| Crystal | Symmetry | System | Theory | Polycrystalline longitudinal elastic wave velocity vl [km s⁻¹] | Transverse sound velocity vt of the polycrystalline aggregate [km s⁻¹] | θD from the mean sound velocity [K] | expt. |
|---|---|---|---|---|---|---|---|
| TaHfSi | Ima2, no. 46 | - | DFT (PBEsol) | 5.239 | 3.116 | 400.6 | - |
| Li3Sb | Fm-3m | -2.25% uniaxial strain along [111] | DFT (PBEsol) | 4.625 | 2.879 | 369.5 | - |
| rock-salt CaO | Fm-3m | at 8 GPa | PET-OMAD-S (machine-learned potential) | 8.420 | 4.842 | 686.1 | CaO (lime, Fm-3m) at ambient pressure: Debye temperature = 654 K (from elastic constants); CaO (rock salt, Fm-3m) at ambient pressure: longitudinal speed of sound = 8.155 km/s (298 K, Hill average of single-crystal constants, ultrasonic pulse), transverse speed of sound = 4.92 km/s (298 K, Hill average of single-crystal constants, ultrasonic pulse) |
| TiSiC2 | P-4m2, no. 115 | -1.6% biaxial strain in the (110) plane | DFT (PBEsol) | 8.716 | 3.992 | 593.5 | - |
| B20 CoSi | P213 | - | DFT (PBEsol) | 7.759 | 4.325 | 653.6 | Debye temperature = 625 K (single crystal, from elastic constants, from measured low-temperature elastic constants) |
| PdRu3 | Pm-3m, no. 221 | - | DFT (PBEsol) | 6.615 | 3.771 | 523.0 | - |
| Ga4As3N | P-43m | - | DFT (PBEsol) | 5.068 | 2.810 | 347.1 | - |
| Ga2Al | Fm-3m, no. 225 | - | RPBE | 3.345 | 0.675 | 83.49 | - |
| Ru2TiLu | Fm-3m, no. 225 | - | DFT (PBEsol) | 5.056 | 2.621 | 347.7 | - |
| RhPt3 | Pm-3m | - | DFT (PBEsol) | 4.646 | 2.236 | 305.9 | - |
| Rh3Sc | Pm-3m, no. 221 | - | PET-OMAD-S (machine-learned potential) | 5.433 | 2.850 | 389.4 | - |
| Mo3Ti | Pm-3n | - | EAM (force field) | 6.625 | 3.597 | 470.7 | - |
| AlTaWTi | F-43m, no. 216 | - | PET-OMAD-S (machine-learned potential) | 4.426 | 1.929 | 257.4 | - |
| IrCu3 | Pm-3m, no. 221 | - | DFT (PBEsol) | 4.822 | 2.246 | 327.9 | - |
| C15 V2Ta | - | - | PET-MAD-S 1.6 (machine-learned potential) | 5.127 | 2.736 | 369.7 | Debye temperature = 295 K (polycrystal, from elastic constants, resonant ultrasound spectroscopy) |
| AlBP2 | P-4m2 | -2.25% biaxial strain in the (110) plane | DFT (PBEsol) | 9.169 | 5.262 | 701.2 | - |
| RhAgSc2 | P4/mmm, no. 123 | - | DFT (PBEsol) | 4.978 | 2.401 | 308.6 | - |
| half-Heusler BiNiY | - | - | DFT (PBEsol) | 4.253 | 2.467 | 292.1 | - |
| potassium iodide | Fm-3m, no. 225 | - | DFT (PBEsol) | 2.519 | 1.380 | 130.6 | longitudinal speed of sound = 2.536 km/s (rock salt, single crystal, 295 K, Hill average of single-crystal constants, ultrasonic pulse), transverse speed of sound = 1.382 km/s (rock salt, single crystal, 295 K, Hill average of single-crystal constants, ultrasonic pulse), Debye temperature = 125.4 K (NaCl structure, from elastic constants) |
| antifluorite rubidium selenide | Fm-3m, no. 225 | +1.5% biaxial strain in the (001) plane | DFT (PBEsol) | 2.693 | 1.466 | 139.4 | - |
| NaZn3 | Pm-3m | - | PBE+D3(BJ) | 3.605 | 1.867 | 242.9 | - |
| rock-salt SrSe | Fm-3m | - | DFT (PBE) | 4.179 | 2.474 | 259.2 | - |
| antiperovskite AlLa3N | Pm-3m, no. 221 | - | MACE-MPA-0 (machine-learned potential) | 4.340 | 2.430 | 272.2 | - |
| NaI | Fm-3m | - | DFT (PBE) | 2.709 | 1.527 | 154.7 | longitudinal speed of sound = 2.72 km/s (298 K), transverse speed of sound = 1.518 km/s (NaCl structure, polycrystal, derived from elastic constants and density, VRH average), Debye temperature = 163.2 K (calorimetric, limit at 0 K) |
| zinc-blende beryllium sulphide | F-43m, no. 216 | - | PET-OMAD-S (machine-learned potential) | 8.552 | 5.098 | 694.4 | - |
| CoBe5 | F-43m, no. 216 | - | PET-OMAD-S (machine-learned potential) | 9.091 | 5.657 | 931.3 | - |
| BN | F-43m | at 20 GPa | PET-OMAD-S (machine-learned potential) | 15.80 | 9.856 | 1824 | BN (zinc blende, F-43m) at ambient pressure: longitudinal speed of sound = 16000 m/s (orientational average, inelastic X-ray scattering), transverse speed of sound = 11.2 km/s (orientational average, inelastic X-ray scattering); BN (zincblende, F-43m) at ambient pressure: Debye temperature = 1700 K |
| HgLiP | F-43m, no. 216 | - | PET-OMAD-S (machine-learned potential) | 3.772 | 2.088 | 261.8 | - |
| TiCoBi | F-43m | - | PET-OMat-S+D3(BJ) (machine-learned potential) | 4.741 | 2.572 | 328.4 | - |
| B1 magnesium selenide | - | +3.6% shear strain between [110] and [001] | DFT (PBEsol) | 5.412 | 3.232 | 390.9 | - |
| rock-salt calcium telluride | - | -1% biaxial strain in the (001) plane | DFT (PBEsol) | 4.167 | 2.417 | 255.3 | - |
| B1 sodium fluoride | - | - | DFT (PBEsol) | 5.712 | 3.364 | 477.9 | longitudinal speed of sound = 5.666 km/s (isotropic speed), transverse speed of sound = 3.33 km/s (cubic, single crystal, 298 K), Debye temperature = 492 K (cubic, single crystal) |